{"compound": "Lu3InP", "space_group": "Pm-3m, cubic", "method": "PET-OMAD-S (machine-learned potential)", "E_f [eV per atom]": -0.64}
{"compound": "cubic AlP", "method": "PBEsol", "remark": "without LO-TO splitting", "highest phonon wavenumber at q = 0 (without LO–TO splitting) [cm^-1]": 436, "measured": "zone-centre TO phonon = 439 cm⁻¹ (sphalerite, 298 K)"}
{"compound": "rock-salt LaSb", "method": "PBEsol", "D(E) averaged from about 0.2 eV below to about 0.2 eV above E_F [states/eV per atom]": 0.153, "average Fermi velocity [10⁵ m/s]": 5.040}
{"compound": "CsCl-type RuGa", "method": "PBEsol", "D(E) averaged from about 0.2 eV below to about 0.2 eV above E_F [states/eV per atom]": 0.888, "average Fermi velocity [10⁵ m/s]": 4.823, "direction-averaged Drude plasma frequency [eV]": 7.540, "direction-averaged resistivity scaling figure of merit (ρ_0λ) [10⁻¹⁶ Ω m²]": 5.708}
{"compound": "WC-type TaC", "method": "r2SCAN", "volume per atom [Å³/atom]": 11.5, "measured": "TaC (Fm-3m): volume = 11.04 Å³/atom (diffraction)"}
{"compound": "Ti2NbTaN4", "space_group": "Cmmm, orthorhombic", "system": "on the lattice of Ti2NbVN4", "method": "r2SCAN", "D(E) averaged from about 0.2 eV below to about 0.2 eV above E_F [states/eV per atom]": 0.384}
{"compound": "AlAs", "method": "PBEsol", "volume per atom [Å³/atom]": 22.9, "measured": "volume = 22.67 Å³/atom (diffraction)"}
{"compound": "α-Ti", "space_group": "P6_3/mmc, hexagonal", "system": "at 9 GPa", "method": "PBEsol", "frequency of the lowest Γ-point optical mode (negative values denote imaginary frequencies) [cm^-1]": 121.0, "phonon-limited basal-plane resistivity at 300 K [uOhm cm]": 47.12, "phonon-limited electrical resistivity ρ_c at 300 K [uOhm cm]": 43.36, "electron-phonon coupling strength λ": 0.653, "electronic MFP λ_e (T = 300 K) [nm]": 2.720, "measured": "Ti (hcp, P63/mmc) at ambient pressure: electron–phonon coupling constant = 0.38; Ti (hexagonal, P63/mmc) at ambient pressure: resistivity = 45.4 μΩ cm (single crystal, in the basal plane, 298 K), resistivity = 48 μΩ cm (single crystal, along c, 298 K)"}